DFT results

* Ag3Mg2TaO6 (C2/m): DFT-r2SCAN average volume per atom 12.9 A^3/atom
* tetragonal Pb3NiBa(100) slab (I4mm), spin-paired calculation: r²SCAN+rVV10 γ_surf 0.71 J m-2
* inverse perovskite SrLiH3, element: H, temperature: 600, vacancies: 2: PET-MAD corrected by r²SCAN, by classical dynamics log₁₀ D_tr of H (or upper bound) at 600 K for a vacancy fraction of 2% on its sublattice (classical MD, DFT-corrected potential) -6.39 cm²/s, base-10 logarithm of the partial ionic conductivity of hydrogen at 600 K with 2% of H sites unoccupied (value or upper bound) -1.04 log₁₀ of S/cm, Arrhenius activation energy of hydrogen diffusivity with 2% of hydrogen sites unoccupied from MD simulations using a DFT-corrected machine-learning potential 0.35 eV
* monoclinic CaP3O8F (P21): DFT-r2SCAN theoretical smallest direct gap 6.25 eV
* tetragonal IrThTe (P4/nmm): r²SCAN+rVV10 total magnetic moment per atom 0.00 μ_B/atom
* rhombohedral LaOF: DFT-r2SCAN clamped-ion permittivity ε_∞ computed with the r2SCAN functional 3.41
* tetragonal NiY2BaO5 (P4/mbm), spin-paired calculation: DFT-r2SCAN average volume per atom 13.1 A^3/atom [measured: NiY2BaO5 (Immm): volume = 13.63 Å³/atom (294 K, diffraction)]
* AcCu (Pnma), (001) surface: DFT-r2SCAN E_vac − E_F 2.78 eV
* hole in MgO under strains of −2.5% and +2%: our DFT code (PBEsol with a tuned U) E_ST 0.196 eV, energy barrier for hopping 0.403 eV, optical depth (E_opt) 1.78 eV
* 60 nm of As-doped Ge (1×10²⁰ cm⁻³) on Ga-doped Ge (1×10¹⁶ cm⁻³) annealed at 800 °C for 0.03 s: VASP (LDA) active surface doping concentration 5.68 10¹⁹ cm⁻³
* orthorhombic AcOSe (Cmce): DFT-r2SCAN theoretical smallest direct gap 1.80 eV
* cubic ZrNi2Sb (Fm-3m): DFT-PBE formation energy per atom -0.42 eV atom⁻¹
* hexagonal Os2La2Cl (P-6m2): DFT-r2SCAN theoretical band gap E_g 0.00 eV
* orthorhombic CaOHI (Pnma): G₀W₀@r²SCAN theoretical minimum direct gap minus fundamental gap from G0W0, excluding exciton binding 0.00 eV
* tetragonal Sn2AlNb4Ti (I4/mcm): DFT-PBEsol total magnetic moment per atom 0.00 μ_B/atom
* monoclinic Sc2RbCsO4 (P2/m): r²SCAN+rVV10 crystallographic density D_x 5.07 g/cm^3, cohesive energy of the solid 5.62 eV atom⁻¹
* cubic perovskite MnSrO3: r²SCAN+U formation energy per atom -2.51 eV atom⁻¹
* orthorhombic Hf2Ge3Se(010) slab (Cmcm): r²SCAN+rVV10 E_vac − E_F 4.77 eV
* AlGaP2 on Si at +1% strain, anion first: DFT-PBEsol abs(ε_barrier) 0.630 %
* KSbO3-type BiKO3, neutral oxygen vacancy: DFT-r2SCAN ΔM_tot per vacancy 0.00 Bohr magnetons
* La2O2Se (P-3m1): DFT-r2SCAN total magnetic moment per atom 0.00 μ_B/atom
* Ca2(PF6)2ClF (P-1): DFT-PBEsol Ce³⁺ 5d relaxed excited-state energy 4.25 eV
* SnSe doped to 10^18.15 cm⁻³ with sodium, grown at 325 °C in 10^−2.5 bar of hydrogen with the anion chemical potential a fraction 1 of the way from the anion-poor to the anion-rich limit, and subsequently annealed at 275 °C: VASP (PBEsol) log10 hole carrier concentration (cm-3) 19.61, supersaturation (μ − μ_sat) -0.414 eV
* monoclinic Na3Al2P3O12 (C2/c): DFT-r2SCAN formation energy per atom -2.70 eV atom⁻¹